Calculated properties

MnFePd$_3$Ni$_3$ (Amm2), under biaxial strain of +3% in the (001) plane by PET-OMat-S (machine-learned potential) → total energy per atom referenced to zero strain 12.29 meV/atom, average of the two in-plane principal stresses (tension taken as positive) 4.712 GPa
brownmillerite Ba$_2$In$_2$O$_5$ by PW91 → calculated minimum vertical band gap 1.017 eV; vs measured: optical gap 2.94 eV (at an unstated temperature, by diffuse reflectance spectroscopy, on a polycrystal)
Li$_4$InVO$_6$ (Cm) by PET-OMat-S (machine-learned potential) → G$_H$ 23.81 GPa, VRH-averaged elastic modulus E 62.14 GPa, Poisson's ratio ν$_H$ in the Hill approximation 0.305, isotropic aggregate V$_P$ 5.058 km s⁻¹, shear sound speed (polycrystalline) 2.680 km s⁻¹, Debye temperature from elastic constants 388.6 K
HfTiSi$_2$ (Cmmm), at 20 gigapascals by DFT-PBEsol (remark: doubtful) → Fermi velocity averaged over the Fermi surface 4.784 10⁵ m/s
SiO$_2$ (Fddd), uniaxially strained by +2.4% along [001] by HSE06@PBE → calculated minimum vertical band gap 7.478 eV; vs measured: unstrained SiO2 (P42/mnm): optical gap 8.75 eV (single crystal, 290 K, optical absorption threshold)
HgZnSe$_2$ (R3m) by r²SCAN+rVV10 → calculated band-gap energy 0.00 eV
Sc$_4$Ir$_2$InAl (Pmmm) by PET-OMat-S (machine-learned potential) (remark: without LO-TO splitting) → highest optical phonon frequency at Γ 299 1/cm
Ta$_2$O$_5$ (I4/mmm) by DFT (LDA) → a 5.215 Å, cell length c 9.540 Å, density ρ 5.656 g/cm3, average nearest-neighbor distance ⟨d$_{NN}$⟩ 1.897 Å; vs measured: Ta2O5 (phase not stated): density 8.2 g/cm³ (given as specific gravity)
MgCdSn$_2$O$_6$ (R3), at 4 gigapascals by HSEsol → calculated band-gap energy 3.20 eV
Pt$_2$Ni$_2$GeSi$_3$ (Pm), [100] axis strained by +2%, remaining dimensions unchanged by DFT-PBE → DOS within ~0.2 eV of E$_F$ 0.279 states/eV per atom, total energy per atom referenced to zero strain 4.418 meV/atom, uniaxial normal stress (compression negative) 4.852 GPa
InCu$_7$O$_4$ (C2/m) by DFT-PBEsol → enthalpy of formation -0.40 eV per atom
wurtzite ZnS (P63mc), -2.4% biaxial strain in the (0001) plane by revPBE → total energy per atom referenced to zero strain 10.39 meV/atom, average of the two in-plane principal stresses (tension taken as positive) -3.355 GPa
IrNi$_3$ (Pmm2) by DFT-PBE → DOS within ~0.2 eV of E$_F$ 1.708 states/eV per atom, Fermi velocity averaged over the Fermi surface 1.830 10⁵ m/s, spin polarisation near the Fermi level -36.63 %, largest local magnetic moment (spin contribution) 0.676 Bohr magnetons
GaAl$_3$Sb$_4$ (Cc) by DFT-r2SCAN → density ρ 4.503 g/cm3, average nearest-neighbor distance ⟨d$_{NN}$⟩ 2.668 Å, a 15.12 Å, cell length b 8.730 Å, cell length c 7.559 Å, conventional-cell β 109.5 deg
Ir$_2$AgCuAl$_{12}$ (P3m1) by vdW-DF-C09 (remark: doubtful: it includes the strain energy of another functional's geometry) → enthalpy of formation -0.25 eV per atom
AlTaO$_4$ (I$\bar{4}$m2) by DFT-r2SCAN (remark: doubtful: it includes the strain energy of another functional's geometry) → enthalpy of formation -3.16 eV per atom
WMoS2Se2 (P-6m2), +1.2% biaxial strain in the (0001) plane by PBE+D3(BJ) → total energy per atom referenced to zero strain 4.206 meV/atom, average of the two in-plane principal stresses (tension taken as positive) 2.971 GPa
AlB$_4$N$_3$P$_2$ (Cm) by GFN1-xTB (tight binding) → m$_e$* 1.27 mₑ
TiHfCN (P4/mmm) by DFT-r2SCAN → volume per atom 11.0 Å³/atom
ZrWC (P4$_2$/mcm) by PET-MAD-S 1.6 (machine-learned potential) → enthalpy of formation 0.08 eV per atom
CdZn$_2$O$_3$ (Imm2), under biaxial strain of -1.5% in the (001) plane by optB86b-vdW (remark: doubtful: the gap is so narrow that the bands may be crossed or inverted) → calculated minimum vertical band gap 0.142 eV
BiSbSTe$_2$, two-dimensional crystal by DFT-PBE → average in-plane Young's modulus of the sheet 54.46 N/m
La2Ir2Ga3Sb3 (Cm), +2% biaxial strain in the (001) plane, other dimensions held by rSCAN → DOS within ~0.2 eV of E$_F$ 0.325 states/eV per atom
GeSe, two-dimensional crystal by DFT (LDA) → calculated band-gap energy 0.81 eV